Experimentally, Y2S3 (P21/m) has a volume of 23.57 Å³/atom (293 K, diffraction). When Y2S3 (Fddd) is calculated with DFT-r2SCAN, the atomic volume is 26 A^3/atom.